{"formula": "triclinic C₁₂H₁₂N₂Te₂", "sg": "P-1, #2", "case": "+1.5% [001] uniaxial strain", "xc": "HSE06+D3(BJ)", "CBM effective mass [mₑ]": 1.10}
{"formula": "MnAg2", "sg": "C2/m", "xc": "AM05", "remark": "doubtful: it includes the strain energy of another functional's geometry", "formation energy from the elements [eV/atom]": 0.3}
{"formula": "Rb2MoF6", "sg": "P-3m1", "xc": "HSE06", "net spin moment [μB/atom]": 0.2}
{"formula": "tetragonal Co₂PtFe₄", "sg": "I4mm, #107", "xc": "SevenNet-l3i5 (machine-learned potential)", "K_0 [GPa]": 269}
{"formula": "trigonal Ga₆P₂AsSb₃", "sg": "P3m1, #156", "case": "-1% (0001) biaxial strain", "xc": "r²SCAN", "strain along the (0001) plane normal [%]": 0.429}
{"formula": "cubic MgAu₂Ga", "sg": "Fm-3m, #225", "xc": "mBEEF", "cell volume per atom [Å³ per atom]": 16, "measured": "MgAu2Ga (P63/mmc): volume = 17.91 Å³/atom (297 K, diffraction)"}
{"formula": "tetragonal TaIr₂Al₅", "sg": "I4/mmm, #139", "xc": "HSE06", "K_0 [GPa]": 175}
{"formula": "tetragonal Sn₈GePb₇", "sg": "P-4, #81", "case": "-2.4% (110) biaxial strain", "xc": "optPBE-vdW", "electronic DOS in a window of about ±0.4 eV centered on the Fermi energy [states/eV per atom]": 0.207}
{"formula": "orthorhombic Ti₂TaRu₃", "sg": "Cmmm, #65", "xc": "PBEsol", "electronic DOS in a window of about ±0.2 eV centered on the Fermi energy [states/eV per atom]": 0.634}
{"formula": "orthorhombic K₂CoTe₂", "sg": "Ibam, #72", "case": "without spin polarization", "xc": "vdW-DF2", "remark": "doubtful: the average over energy may be far from the value at the Fermi level itself, and can even change the other way", "electronic DOS in a window of about ±0.4 eV centered on the Fermi energy [states/eV per atom]": 0.954}
{"formula": "C10H6Cl2N2S2", "sg": "P-1", "case": "at 2 GPa", "xc": "r²SCAN+D3(BJ)-ATM", "directionally averaged hole effective mass (harmonic mean) [mₑ]": 4.029}
{"formula": "triclinic C₁₆H₄F₆P₂Se₂", "sg": "P-1, #2", "case": "at 6 gigapascals", "xc": "HSE12", "CBM effective mass [mₑ]": 2.33}